According to GGA-PBEsol, In6GaAlAs8 (space group R3m) has a volume per atom of 26.8 Å3/atom.

At the HSE level, NaBeSb (space group #129) (using the NaBeAs cell parameters) shows a calculated E_gap of 0.84 eV.

At the rVV10 level, LaFBrI (space group #160) (remark: doubtful) shows a hole effective mass m_h* harmonically averaged over directions of 0.858 m0.

According to LAK, BaCoSiO6 (space group #149) (remark: not the ground state) has a maximum site-projected spin moment of 1.812 Bohr magnetons.

According to r²SCAN, Ga3NSb2 (space group #25) (using the Ga3NAs2 cell parameters) has a density of electronic states g(E) within roughly 0.4 eV on either side of the Fermi level of 0.156 states/eV per atom.

At the GAM level, In2SeS (space group #160) (using the Y2SeS cell parameters) shows a calculated E_gap of 0.00 eV.

According to SevenNet-0 (machine-learned potential), Sr3GeO4 (space group #38) (remark: without LO-TO splitting) has a highest-frequency Γ mode without LO–TO splitting of 453 cm⁻¹.

According to HSE, V4GaGe (space group #123) (remark: without LO-TO splitting) has a highest-frequency Γ mode without LO–TO splitting of 360 cm⁻¹.

According to HSE, Ta2Pb (space group #139) ((110) biaxial strain, ε_∥ = -3.6%, ε_⊥ = 0) has a minimum optical phonon frequency ω_min at the Γ point (imaginary modes negative) of 131.4 cm⁻¹.

At the HSE level, BaCu4Sb2 (space group Cmmm) shows a density of electronic states g(E) within roughly 0.2 eV on either side of the Fermi level of 0.323 states/eV per atom.

At the PET-OMat-S (machine-learned potential) level, BaTaN2 (space group #166) shows an incompressibility of 161 GPa.

At the r²SCAN level, Cs2WO2F4 (space group C2/m) shows an average distance from Cs to its 12 nearest neighbors of 3.230 Å.

At the GFN1-xTB (tight binding) level, Pb6SSe5 (space group #12) (+1% biaxial strain parallel to (100)) (remark: without LO-TO splitting) shows a highest-frequency Γ mode without LO–TO splitting of 234 cm⁻¹.

At the PET-OMAD-S (machine-learned potential) level, Pb2CdSnTe4 (space group #99) (-1.6% biaxial strain parallel to (110)) shows a minimum optical phonon frequency ω_min at the Γ point (imaginary modes negative) of -25.36 cm⁻¹.

According to r2SCAN+rVV10, CoI3 (space group R-3) (at 3 GPa) has a change in cell volume of -10.08 %.

At the r2SCAN+D3(BJ) level, InGa3SbAs3 (space group #38) (at p = 1 GPa) shows a volume per atom of 24.9 Å3/atom.

In the lab, unstrained ZnP2 (P43212) shows a volume of 19.82 Å³/atom (diffraction). According to r²SCAN, α-ZnP2 (space group #96) (+1% biaxial strain parallel to (001)) has a volume per atom of 19.9 Å3/atom.

According to GGA-PBEsol, HfPdGeSi (space group #31) has a minimum optical phonon frequency ω_min at the Γ point (imaginary modes negative) of 76.30 cm⁻¹.

According to r²SCAN, Rb3NaAuICl2 (space group #6) has a minimum optical phonon frequency ω_min at the Γ point (imaginary modes negative) of 28.62 cm⁻¹, a mean high-frequency relative permittivity of 2.818 and a n_avg (long-wavelength limit, mean over directions) of 1.679.

According to PET-OMat-S (machine-learned potential), Zn5S3Te2 (space group #5) (uniaxial strain ε = -3% along [010]) has a volume per atom of 23.4 Å3/atom.

At the r2SCAN-L level, Ga3Al2AsSb4 (space group #44) (uniaxial strain ε = +1.5% along [010]) shows a volume per atom of 28.1 Å3/atom.

According to HSE12s, W3VCN (space group Imm2) (-1.5% biaxial strain in the (010) plane) has a density of electronic states g(E) within roughly 0.2 eV on either side of the Fermi level of 0.251 states/eV per atom, a ΔE vs. the undeformed cell of 14.11 meV/atom and an average in-plane stress (σ_xx + σ_yy)/2 (tensile > 0) of -13.52 GPa.

At the GGA-PBEsol level, SrAu2Cd (space group #166) (remark: doubtful) shows an ω_p ∥ c of 3.822 eV and an out-of-plane (c-axis) ρλ product of 27.41 10⁻¹⁶ Ω m².

According to DFT-LDA, PdZn3N (space group #221) has a volume per atom of 12.6 Å3/atom.

At the r²SCAN level, TaMoCo6 (space group #187) (using the TaMoRh6 cell parameters) (remark: doubtful) shows an average nearest-neighbor distance of 2.658 Å and an average Co-site bond length (12 nearest neighbors) of 2.714 Å.

At the r²SCAN level, Ti3Cr2Si2C7 (space group R3m) (on the lattice of Ti3Mo2Si2C7) shows a magnetization M of 0.29 μB per atom.

At the HSE level, LiVCoAl (space group #216) (-2.4% biaxial strain parallel to (001)) shows a minimum optical phonon frequency ω_min at the Γ point (imaginary modes negative) of 225.3 cm⁻¹.

At the r²SCAN level, B5N3PAs (space group #44) shows an E_f of -0.37 eV per atom.

At the TASK level, MgCN2 (space group #166) (+3% strain along [0001], no Poisson relaxation) shows a calculated E_gap of 5.03 eV.

According to PET-OMat-S (machine-learned potential), ZnCuSb2 (space group #38) has an incompressibility of 47 GPa.

At the GFN1-xTB (tight binding) level, Al3Ga2PAs4 (space group #44) (at p = 1 GPa) (remark: without LO-TO splitting) shows a highest-frequency Γ mode without LO–TO splitting of 391 cm⁻¹.

According to GAM, RhPt3Zn4 (space group P4/mmm) has a volume per atom of 14.5 Å3/atom.